Computed values

| Crystal | Space group | Case | experimental value | Theory | Remark | Result |
|---|---|---|---|---|---|---|
| B₄P₃Sb | Amm2 | - | - | r²SCAN | - | transverse elastic wave velocity in the polycrystal 5.852 km s⁻¹; Debye temperature from elastic constants 809.4 K |
| Cu₅S₇Sn₂ | C2 | biaxial ε∥ = +1.2%, (100) plane | unstrained Cu5S7Sn2 (C2): volume 19.59 Å³/atom (293 K, diffraction) | WC | - | volume 19.6 Å^3/atom |
| BrCl₃Sn | Pmn2₁ | P = 0.5 GPa | - | HSE06+D3 | - | CBM effective mass 0.78 m_e |
| BaO₈V₃ | P2₁/m | - | - | BEEF-vdW | - | magnetic moment 0.08 μ_B/atom |
| C₂CoPd₅ | C2 | - | - | r2SCAN+rVV10 | - | formation energy from the elements 0.21 eV per atom |
| B₃Nb₂Ti₂ | R3̄m | lattice fixed to that of Ti₂Nb₂C₃ | - | PBEsol | - | DOS within ~0.2 eV of EF 0.713 states/eV per atom |
| CoPt6Sn | P4/mmm | +2% biaxial strain in the (001) plane | - | WC | - | DOS within ~0.2 eV of EF 1.122 states/eV per atom; spin polarisation near the Fermi level -36.49 %; max. atomic spin moment ms 2.208 Bohr magnetons |
| Al₂CoCu₂ | I4/mmm | - | - | PBEsol | - | volume 11.8 Å^3/atom |
| C₄Cr₂MoTa | Pmm2 | +0.75% [010] uniaxial strain | - | MS2 | - | DOS within ~0.2 eV of EF 0.480 states/eV per atom |
| In₇NP₆ | I4̄m2 | - | - | r²SCAN | - | volume 24.0 Å^3/atom |
| CSi₇ | Pmm2 | - | - | r²SCAN | - | volume 17.3 Å^3/atom |
| AuCaLaSSe₂ | Cmcm | - | - | PBEsol | - | volume 23.9 Å^3/atom |
| AgCNO | Pm | Pm configuration, 0% heteroatomic pairs | - | HSE06+D3(BJ) | doubtful: it includes the strain energy of another functional's geometry | ΔE vs. P21/m order 258.7 meV/atom |
| Al₃CoMn₂ | P4/mmm | biaxial ε∥ = +1.5%, (001) plane | - | PBEsol | - | strain energy 3.708 meV/atom; average in-plane stress (σxx + σyy)/2 (tensile > 0) 2.873 GPa |
| AlCrO₂Zr₆ | Amm2 | - | - | r²SCAN | - | DOS within ~0.2 eV of EF 0.692 states/eV per atom |
| Cu₇Rh | P2/m | - | - | BEEF-vdW | - | DOS within ~0.2 eV of EF 0.489 states/eV per atom |
| HfSe₈Ti₃ | C2/m | P = 1 GPa | - | GFN1-xTB (tight binding) | doubtful: it relaxed to a cell whose proportions differ from the given one's by over 8% | calculated energy gap 0.00 eV |
| Co₆PdPtZr₈ | P2/m | - | - | TM | - | magnetic moment 0.40 μ_B/atom |
| Co₄Rh₅Zn | P4/mmm | - | - | r²SCAN | - | volume 12.9 Å^3/atom |
| BC₂Sc₂ | I4/mmm | biaxial ε∥ = +0.75%, (001) plane | - | WC | - | DOS within ~0.2 eV of EF 0.375 states/eV per atom |
| AsBiLi₆ | P6̄m2 | - | - | PBEsol | doubtful: the gap is so narrow that the bands may be inverted | mh* (harmonic average over directions) 0.281 m_e |
| Al₂CuInO₄ | P6̄m2 | - | - | WC | - | lowest zone-center optical phonon frequency (negative if imaginary) 54.10 cm^-1 |
| Pt₃V₂ | Immm | - | - | MEAM (force field) | - | volume 14.2 Å^3/atom |
| In3GaP4O16 | C2 | - | - | HSE06 | - | calculated smallest direct gap 4.570 eV |
| C₆HfMo₂Si₃ | P3m1 | - | - | TASK | doubtful: the average over energy may be far from the value at the Fermi level itself, and can even change the other way | DOS within ~0.4 eV of EF 0.352 states/eV per atom |
| CsRb3Mg2Sn2 | Pm | - | - | PET-OMAD-S (machine-learned potential) | - | formation energy from the elements -0.16 eV per atom |
| In₂LaPt | Cmcm | - | - | PBEsol | - | bulk modulus B0 90 GPa |
| AgAl₃Pr | I4mm | biaxial ε∥ = +1.5%, (100) plane | - | r²SCAN | - | DOS within ~0.2 eV of EF 0.856 states/eV per atom; spin polarisation near the Fermi level 59.98 %; max. atomic spin moment ms 2.092 Bohr magnetons; strain energy -4.487 meV/atom; average in-plane stress (σxx + σyy)/2 (tensile > 0) 1.869 GPa |
| N₂PU₂ | I4/mmm | - | - | MACE-MPA-0 (machine-learned potential) | without LO-TO splitting | maximum zone-center phonon frequency (no LO-TO splitting) 452 cm^-1 |
| InNZr₂ MAX phase | - | +0.5% [0001] uniaxial strain | - | r2SCAN+SOC | - | DOS within ~0.2 eV of EF 0.405 states/eV per atom; strain energy 0.248 meV/atom; σ_uniaxial (tensile > 0) 0.862 GPa |
| AsITe | C2/m | - | - | LDA | - | calculated smallest direct gap 0.729 eV |
| CuIn₆NiPd₄ | I4/mmm | - | - | r²SCAN | - | DOS within ~0.4 eV of EF 0.283 states/eV per atom; G_Hill 33.81 GPa; polycrystalline Young's modulus (Hill) 93.17 GPa; elastic constant C11 187.3 GPa; elastic constant C12 73.32 GPa; elastic constant C13 118.6 GPa |